Calculated properties

When iridium triphosphide (IrP$_3$) (space group Im$\bar{3}$) (on the lattice of IrAs3) is calculated with DFT-PBEsol, the bulk elastic modulus is 73 GPa. We ran PET-OMat-S (machine-learned potential) on Au4N3Cl3 (space group C2) (+3% uniaxial strain along [010]) and found that its mean atomic volume is 20.1 A^3/atom. We ran vdW-DF2 on CdMnTe$_2$ (space group Cm) and found that its CBM effective mass is 0.13 mₑ. We ran WC on an atomically thin sheet of iron(II) selenide (FeSe) (+0.8% biaxial strain in its plane) (remark: doubtful) and found that its DOS near E$_F$ (about ±0.2 eV) is 0.660 states/eV per atom. We ran r2SCAN+D3(BJ) on InGa5Al2Se8 (space group P3m1) and found that its calculated VBM–CBM gap is 1.24 eV. We ran DFT (LDA) on rocksalt strontium sulphide (at 3 GPa) and found that its CBM effective mass is 0.39 mₑ. We ran DFT-PBEsol on sulvanite Cu$_3$VS$_4$ and found that its static ε$_r$ is 7.8. When hexagonal Mo₂VReS₈ (space group P6̄m2) ((0001)-plane biaxial strain: +2%, cell clamped out of plane) is calculated with PBE+D3(BJ) (remark: doubtful), the DOS spin polarization near E$_F$ is 5.17 %. Experiment gives unstrained ZnS (β, F-43m) a band gap of 3.66 eV. We ran DFT-PBE on ZnS (space group P63mc) (+1.6% biaxial strain in the (0001) plane) and found that its calculated VBM–CBM gap is 2.07 eV. When B$_2$NP (space group R3m) (-1% biaxial strain in the (0001) plane) is calculated with DFT (LDA), the strain energy E$_s$ is 2.908 meV per atom and the average in-plane stress (σ$_{xx}$ + σ$_{yy}$)/2 (tensile > 0) is -5.373 GPa. Experimentally, GaAs (F-43m) has a volume of 22.59 Å³/atom (diffraction). We ran DFT-PBEsol on gallium(III) arsenide (GaAs) and found that its mean atomic volume is 22.7 A^3/atom. We ran MS2 on ordered Si$_{0.5}$Sn$_{0.5}$ (space group Fm$\bar{3}$m) and found that its total density of states (TDOS) at E$_F$ is 0.537 states/eV per atom and its average Fermi velocity is 12.65 10⁵ m/s. When SnAl$_2$HfO$_6$ (space group P4/mmm) is calculated with DFT-r2SCAN, the ρ is 7.407 g/cm³, the average distance from each atom to its closest neighbor is 1.977 Å, the lattice parameter a is 3.672 Å, the c-axis lattice parameter is 7.433 Å and the ⟨d⟩ from the Sn site to its 12 NNs is 2.737 Å. We ran PBE+D3(BJ) on bromine trifluoride (BrF$_3$) (space group Cmc2$_1$) (-0.5% biaxial strain in the (001) plane) and found that its harmonic average of the effective mass of holes over crystal directions is 2.041 mₑ. When SnSi$_3$C$_2$Ge$_2$ (space group Cm) (+1% biaxial strain in the (010) plane) is calculated with DFT-PBEsol, the DOS near E$_F$ (about ±0.2 eV) is 0.258 states/eV per atom. When a sheet of ZnCl2 (-2% biaxial strain in its plane) is calculated with revPBE+D3(BJ) (remark: without LO-TO splitting), the ω$_{max}$(Γ) is 291 1/cm. When Zr$_4$In$_2$CN (space group P$\bar{3}$m1) is calculated with DFT-PBEsol, the formation energy per atom is -1.02 eV per atom. When RbYCr$_2$O$_6$ (space group P4/mmm) is calculated with DFT-PBE, the total density of states (TDOS) at E$_F$ is 0.321 states/eV per atom, the DOS spin polarization near E$_F$ is 100 % and the largest single-site spin moment (m$_{max}$) is 1.604 Bohr magnetons. We ran MACE-MPA-0 (machine-learned potential) on FeCu (space group I4$_1$/amd) and found that its c$_{44}$ is 89.70 GPa, its ν$_H$ is 0.336, its longitudinal wave speed c$_L$ in a polycrystal is 5.195 km/s, its transverse elastic wave velocity in the polycrystal is 2.585 km/s and its elastic-constant Debye temperature T$_D$ is 377.9 K. In experiments on TiFe2 (P63/mmc), the ordered moment is 1.4 μB (for Fe, the largest, on the 6h site, at 4 K). We ran DFT-PBEsol on C14 Laves phase TiFe$_2$ (space group P6$_3$/mmc) (-3% biaxial strain in the (0001) plane) and found that its DOS near E$_F$ (about ±0.4 eV) is 1.231 states/eV per atom, its DOS spin polarization near E$_F$ is -2.62 %, its largest single-site spin moment (m$_{max}$) is 0.833 Bohr magnetons, its strain energy E$_s$ is 29.65 meV per atom and its average in-plane stress (σ$_{xx}$ + σ$_{yy}$)/2 (tensile > 0) is -13.83 GPa. We ran DFT-r2SCAN on Ta$_2$CuAl (space group Pmmm) and found that its DOS near E$_F$ (about ±0.2 eV) is 0.469 states/eV per atom. When Ge$_2$Ga$_2$Te$_5$ (space group P$\bar{3}$m1) is calculated with rVV10 (remark: doubtful), the DOS near E$_F$ (about ±0.2 eV) is 0.450 states/eV per atom. We ran SevenNet-0 (machine-learned potential) on MAX-phase Ti$_2$AlN (-1.6% biaxial strain in the (0001) plane) and found that its strain energy E$_s$ is 4.844 meV per atom and its average in-plane stress (σ$_{xx}$ + σ$_{yy}$)/2 (tensile > 0) is -3.694 GPa. We ran SCAN on WMoIrPt (space group Pmm2) and found that its formation energy per atom is -0.44 eV per atom. We ran DFT-PBEsol on BaAl2SnO6 (space group P4/mmm) (at 12 GPa) and found that its lattice parameter a is 3.723 Å, its c-axis lattice parameter is 7.246 Å, its ρ is 6.714 g/cm³, its average distance from each atom to its closest neighbor is 1.972 Å, its d$_{min}$(Sn–first shell) is 2.448 Å and its longest Sn bond length in the first coordination shell is 2.632 Å. In the lab, ZrGeO4 (I41/a) at ambient pressure shows a volume of 10.41 Å³/atom (diffraction). We ran PET-OMat-S (machine-learned potential) on zirconium germanate (ZrGeO$_4$) (space group Cmmm) (at 3 GPa) and found that its mean atomic volume is 11.3 A^3/atom. When PbSiCTe (space group R3m) (at 2 GPa) is calculated with GLLB-SC, the calculated lowest direct bandgap is 0.887 eV. When AlAs (F-43m) is measured, the band gap is 2.17 eV (298 K). When aluminum arsenide (AlAs) is calculated with DFT-PBEsol, the calculated VBM–CBM gap is 1.33 eV. When Pt$_3$NiGeSi$_3$ (space group Pm) (at 2.5 GPa) is calculated with DFT-PBE, the DOS near E$_F$ (about ±0.2 eV) is 0.274 states/eV per atom. We ran DFT-PBE on alpha-copper indium diselenide (-1% uniaxial strain along [001]) and found that its strain energy E$_s$ is 0.320 meV per atom. When YLu$_2$ScO$_6$ (space group R3) (-0.5% biaxial strain in the (11-20) plane) is calculated with DFT-PBEsol, the mean atomic volume is 13.9 A^3/atom. When chalcopyrite magnesium silicon arsenide is calculated with GLLB-SC, the harmonic average of the effective mass of holes over crystal directions is 0.289 mₑ.